Computed values

[non-SCC DFTB (tight binding)] SiO₂ in Cc, monoclinic, +0.8% (010) biaxial strain: cell volume per atom = 14.5 Å³ per atom [experiment: unstrained SiO2 (Cc): volume = 14.65 Å³/atom (diffraction)]
[DFT-HSE06] AgBiOTe in Cmme, orthorhombic, P = 1.5 GPa: cell volume per atom = 21.5 Å³ per atom
[DFT-PBEsol] BeZnHg₄Se₄Te₂ in Cm, monoclinic, P = 4 GPa: cell volume per atom = 25.2 Å³ per atom
[DFT-PBEsol] CsHF in C2/m, monoclinic, +1.5% uniaxial deformation along [100]: cell volume per atom = 23.0 Å³ per atom
[HISS+SOC] intermetallic TiTa₂Mn in P4/mmm, tetragonal: cell volume per atom = 15.9 Å³ per atom
[DFT (LDA)] Nb3WMo4 in P4/mmm: cell volume per atom = 15.8 Å³ per atom
[DFT-PBEsol] gallium aluminum nitride Ga₃AlN₄ in I4̄2m, tetragonal, -1.2% (001) biaxial strain: cell volume per atom = 11.0 Å³ per atom
[DFT-r2SCAN] PbSi₃C₃Sn in Pm, monoclinic: cell volume per atom = 16.0 Å³ per atom
[MACE-MPA-0+D3(BJ) (machine-learned potential)] orthorhombic Sb₂Se₃, -1% uniaxial deformation along [001]: cell volume per atom = 27.3 Å³ per atom [experiment: unstrained Sb2Se3 (Pnma): volume = 27.09 Å³/atom (diffraction)]
[BEEF-vdW] Ca2Y2AgAuTe6 in Amm2: cell volume per atom = 30.4 Å³ per atom
[r2SCAN+D3(BJ)] AgAuBr₃Cl in Cc, monoclinic: cell volume per atom = 27.0 Å³ per atom
[DFT-PBEsol] magnesium zinc cadmium selenide MgZnCdSe₃ in P2₁, monoclinic: cell volume per atom = 25.4 Å³ per atom